Computed values

At the MACE-MPA-0 (machine-learned potential) level, Si3Ge3N8 [C2] shows a Voigt–Reuss–Hill shear modulus of 116.8 GPa, a Young's modulus (Voigt–Reuss–Hill average) of 295.6 GPa, a highest Gamma-point phonon wavenumber of the calculated cell of 890.0 1/cm and an excess enthalpy over a mechanical mixture of I-43d Ge3N4 and I-43d Si3N4 of 13.67 meV/atom.
At the vdW-DF-cx level, V_{Li}[0] (4-fold site) in NaLi3H8N4 [I-4, No. 82] (32-site supercell) shows a net spin magnetization integrated over the cell of 1 Bohr magnetons and a largest atomic spin magnetic moment of 0.140 Bohr magnetons.
According to PET-MAD-S 1.6 (machine-learned potential), HfSnC2 [Cm, No. 8] has a formation energy from the elements of 0.13 eV per atom.
According to optB86b-vdW, NiSe [P4/nmm, No. 129] has a DOS near EF (about ±0.2 eV) of 1.051 states/eV per atom and a mean Fermi velocity ⟨vF⟩ of 3.180 10⁵ m/s.
At the DFT (PBE) level, the (010) surface of orthorhombic PtSi [Pnma] (5.4 Å film) shows a DOS near EF (about ±0.2 eV) of 0.402 states/eV per atom.
At the PBE+D4 level, a free-standing 2D crystal of beta-GaSe (thickness of 2 layers) shows an ionization potential (IP) of 5.55 eV. Experiment gives GaSe (P-6m2) an ionisation energy of 5.4 eV (ultraviolet photoemission in ultrahigh vacuum).
According to r²SCAN+rVV10, a sheet of Hf2ZrSe4Te2 [C2/m] (1 layer) has an ionization potential (IP) of 5.02 eV.
According to PW91, O_{i}[0] in B4 MgO (36-site supercell) has a calculated widest DOS gap near the Fermi level EF of 3.258 eV and a calculated E_gap (HOMO-LUMO) of 3.258 eV. As measured, undoped MgO (rock salt, Fm-3m) has a band gap of 7.7 eV.
According to PW91, rocksalt MgS has a calculated Eg of 2.78 eV.
According to PBE+rVV10L, W_{i}[0] in W2S3Se [P3m1, No. 156] (+1% biaxial strain in the (0001) plane, 24-atom supercell) (remark: doubtful: the cells may differ in a second way, such as a distortion that only some of them made, so their differences needn't come from the stated change) has a calculated E_gap (HOMO-LUMO) of 0.000 eV.
According to DFT (PBEsol), Sn_{Si}[0] (site 1 of 3) in SnSi3C4 [P3m1, No. 156] (32-site supercell) has a calculated widest DOS gap near the Fermi level EF of 0.937 eV and a calculated E_gap (HOMO-LUMO) of 0.937 eV.
At the DFT (PBEsol) level, TaNbN2(10-10) [P-3m1, No. 164] (10.0 Å thick) shows a specific surface energy of 2.36 J m-2.
According to DFT (PBEsol), In3PAsSb [Cm] (remark: without LO-TO splitting) has a top zone-centre optical mode of 303 1/cm.
At the DFT (PBEsol) level, a neutral Sb vacancy in cubic K3Sb [Fm-3m] (32-atom cell) shows a net spin magnetization integrated over the cell of 0.997 Bohr magnetons and a largest atomic spin magnetic moment of 0.007 Bohr magnetons.
At the DFT (r2SCAN) level, a free-standing 2D crystal of Sn6MgZnO8 (remark: doubtful: it includes the strain energy of another functional's geometry) shows a ΔE_mix vs. isostructural 2D Sn3ZnO4 and 2D Sn3MgO4 of 0.603 meV/atom.
At the r²SCAN+D4 level, V_{Sb}[0] (site 2 of 3) in BiSb3S2Te4 [Cm, No. 8] (30-site supercell, all Δμ = 0 relative to the elemental phases) (remark: doubtful: it includes the strain energy of another functional's geometry) shows a defect formation enthalpy ΔHf of 1.61 eV.
At the SCAN level, zincblende CdS(110) [F-43m, No. 216] (18.8 Å thick) shows an ionization potential (IP) of 6.27 eV. In experiments on CdS (phase not stated), the ionisation energy is 6.7 eV (single crystal, (110) face, 1x1 surface).
According to DFT (PBE), NiCu4(001) [C2/m, No. 12] (5.4 Å thick) has a DOS near EF (about ±0.2 eV) of 0.552 states/eV per atom.
At the PET-OMat-S (machine-learned potential) level, C substituting for N (next to 2 In and 4 Sc) in Sc4InN5 [C2/m] (1 in 15) shows a substitution energy of 3.32 eV.
According to DFT (PBEsol), Cd2SeTe(11-20) [R3m, No. 160] (4.5 Å thick) has a mean NN distance of 2.618 Å, a slab thickness between the outermost nuclei of 2.978 Å and a minimum interatomic distance of 2.567 Å.
According to PBE+D3, Hg_{Al} in In2AlAs3 [I-4m2, No. 119] (1-in-5 replacement) (remark: doubtful: it includes the strain energy of another functional's geometry) has a substitution energy of 1.45 eV.
According to DFT (r2SCAN), In4AlP2As3(11-20) [R3m, No. 160] (8.5 Å thick) has a CBM depth below vacuum of 3.93 eV.
According to DFT (PBE), C_{Ge}[0] in GeSi5C6 [P3m1, No. 156] (48-site supercell) has a calculated widest DOS gap near the Fermi level EF of 1.417 eV and a calculated E_gap (HOMO-LUMO) of 1.417 eV.
According to rev-vdW-DF2, a free-standing 2D crystal of CdI2-type FeBr2 (thickness of 2 layers) has a mean NN distance of 2.602 Å, a thickness between the outermost atoms of 9.245 Å and a mean interlayer distance of 6.225 Å.